Simulation summary

LiZn3B [P6/mmm], at 12 GPa by DFT (PBE) -> unit cell dimension a 5.006 Å, lattice constant c 5.602 Å, ρ 5.843 g/cc, mean nearest-neighbour distance 2.267 Å, shortest Li nearest-neighbour distance 2.788 Å, maximum first-shell bond length around lithium 2.956 Å
titanium orthosilicate [Cmmm], in the unit cell of GeSiO₄ by RPBE -> theoretical band gap Eg 1.2 eV
CsRbMnHgF₆ [I-4m2] by HSEsol -> total magnetic moment per atom 0.3 μB/atom
orthorhombic magnesium silicon nitride [Pna2₁], in the unit cell of MnSiN₂ by PBE0 -> theoretical direct band gap 6.861 eV [lab value: MgSiN2 (Pna21): smallest direct gap 6.35 eV (film, optical transmittance)]
InGa5AlSb7 [R3m] by PET-MAD-S 1.6 (machine-learned potential) -> bulk modulus 47 GPa
InGaS3 [R32], -0.8% biaxial strain in the (0001) plane by HSE06@PBE -> theoretical band gap Eg 1.4 eV [lab value: unstrained InGaS3 (P61): band gap 2.73 eV (imaging spectroscopic ellipsometry)]
AlB7N8 [Pmm2] by PBE+D3(BJ) -> V/N 10 Å^3/atom
TaSbO₅ [Pm] by DFT (PBEsol) -> unit cell dimension a 3.862 Å, b-axis lattice constant 3.826 Å, lattice constant c 6.738 Å, ρ 6.609 g/cc, mean nearest-neighbour distance 1.920 Å
MgGa₂P₂ [R-3m] by DFT (PBE) -> V/N 20 Å^3/atom
Fe₂CoNi [P4mm], -0.75% [100] uniaxial strain by DFT (PBEsol) -> V/N 11 Å^3/atom
Ti₂N₂O [Cmc2₁] by PW91 (remark: doubtful) -> hole effective mass (harmonic mean over directions) 1.837 m_e
CuMnSeTe [Fmm2] by DFT (PBE) (remark: not the ground state) -> largest on-site spin moment 3.663 μB
GeSi5 [P3m1], -2% biaxial strain in the (0001) plane by DFT (PBE) -> electron effective mass 0.29 m_e
HfSi₅N₈ [Pm] by DFT (PBEsol) -> unit cell dimension a 7.772 Å, b-axis lattice constant 2.986 Å, lattice constant c 7.806 Å, ρ 4.475 g/cc, mean nearest-neighbour distance 1.752 Å, conventional-cell β 118.0 °
Fe2Co3Au3 [Pmmm], at 8 GPa by PET-OMat-S (machine-learned potential) -> V/N 13 Å^3/atom
YSiGeNbS₈ [I-4m2] by DFT-LDA -> electron effective mass 0.27 m_e